Computed values

With DFT (r2SCAN), we obtain for Nb3V2Ru3 in Amm2 a DOS near E_F (about ±0.4 eV) of 0.862 states/eV per atom and an E_mix (ref. V5Ru3 and Nb5Ru3, both Cmmm) of 32.88 meV per atom.
Calculations on LaSmN2 in P4/mmm with DFT (LDA) yield a magnetization M of 1.26 μB per atom.
With HSE12s, we obtain for the (100) surface of BaAg2SiS2Te2 in C2 (14.2 Å film) (remark: doubtful: the cells may differ in a second way, such as a distortion that only some of them made, so their differences needn't come from the stated change) a calculated minimum vertical band gap of 2.064 eV.
Calculations on a 2D sheet of PdF4 in Cmce (1 layer) with r2SCAN+D3(BJ)-ATM yield a work function of 9.58 eV.
With PET-OMAD-S (machine-learned potential), we obtain for ordered In0.5Ga0.5S in C2/c a G_H of 10.35 GPa, an aggregate Young's modulus Y (VRH) of 27.03 GPa, a Hill-averaged Poisson ratio of 0.306, a longitudinal sound speed in the polycrystalline material of 2.884 km s⁻¹, a polycrystalline shear wave velocity of 1.525 km s⁻¹ and a θ_D^el of 177.9 K.
With DFT-PBEsol, we obtain for the (110) surface of FePt4 in I4/m (13.0 Å film) a magnetization M of 0.80 μB per atom.
Calculations on Ca2MgZn4Ge3 in P-4m2 with hybrid DFT (HSE06) yield a DOS near E_F (about ±0.4 eV) of 0.171 states/eV per atom.
Calculations on the (100) surface plane of ZrNb2VN4 in Imm2 (7.4 Å film) with DFT-PBEsol yield a DOS near E_F (about ±0.2 eV) of 0.690 states/eV per atom.
With optB88-vdW, we obtain for the (010) surface plane of La3PtCu in C2/m (8.1 Å film) a work function of 3.12 eV.
With DFT-PBEsol, we obtain for Ge at the C position (Ge_C) (next to 3 Cr and 3 Ti) in TiCr3C2Si2 in P3m1 (1 in 8) an a-axis length of 2.961 angstrom, a lattice parameter c of 11.88 angstrom, a ⟨d⟩ from the doped site to its 6 NNs of 2.294 angstrom and a lattice volume change on a per-atom basis of 4.096 %.
Calculations on the (110) surface plane of NbVRu2 in P4/mmm (6.2 Å film) with DFT (r2SCAN) yield a DOS near E_F (about ±0.2 eV) of 0.916 states/eV per atom.
With LAK, we obtain for a 2D sheet of InGaS3 in Cmc21 (2 layers) a valence band maximum below the vacuum level of 7.21 eV.
Calculations on Bi at the Si position (Bi_Si) (site 4 of 7) in Si7C3 in Cm (1 in 21) with DFT (LDA) (remark: doubtful: it includes the strain energy of another functional's geometry) yield a substitution energy of 1.91 eV.
With DFT (LDA), we obtain for the (010) surface of InAl2N3 in Cc (14.6 Å film) (remark: doubtful: it includes the strain energy of another functional's geometry) a surface formation energy of 2.15 J m⁻².
With HSEsol, we obtain for the (010) surface of TiSn2 in Fddd (9.7 Å film) a work function of 4.02 eV.
Calculations on GaAl3AsPSb2 in Cm with hybrid DFT (HSE06) yield an average distance from As to its 4 nearest neighbors of 2.514 angstrom and an average distance from P to its 4 nearest neighbors of 2.441 angstrom.
Calculations on the (11-20) surface plane of SrIn5 in P6/mmm (10.3 Å film) with TM yield a work function of 3.57 eV.
In experiments on Mg2Si (Fm-3m), the band gap is 0.77 eV (extrapolated to 0 K). Calculations on Mg2Si in Fm-3m with HSE06@PBE yield a calculated energy gap of 0.60 eV.
With hybrid DFT (HSE06), we obtain for the (010) surface of KAuSe in Cmcm (16.3 Å film) a surface formation energy of 0.16 J m⁻².
With DFT (r2SCAN), we obtain for a neutral Zn vacancy in V4ZnC2S in P-6m2 (32-atom cell) a DOS near E_F (about ±0.4 eV) of 0.641 states/eV per atom.
With DFT (LDA), we obtain for Y2Mn2Ga2B in C2/m a DOS near E_F (about ±0.4 eV) of 0.675 states/eV per atom.
With hybrid DFT (HSE06), we obtain for a (100) film of RuCoNiAl (about 7 Å thick, with Ir for the outermost Al) a magnetization M of 1.23 μB per atom.
With DFT-PBEsol, we obtain for Re at the Sr position (Re_Sr) (8-fold site) in SrHfO3 in Cmcm (1 in 8) an a-axis length of 7.984 angstrom, a cell length b of 8.141 angstrom and a lattice parameter c of 8.165 angstrom.
With hybrid DFT (HSE06), we obtain for a neutral N vacancy (site 1 of 2) in CsKNiC4N4 in C2/c (44-atom cell) a calculated widest gap in the density of states around E_F of 2.915 eV, a calculated electronic gap between occupied and empty levels of 2.915 eV, a net spin magnetisation per cell of 1 Bohr magnetons and a maximum spin magnetic moment on a single atom of 0.191 Bohr magnetons.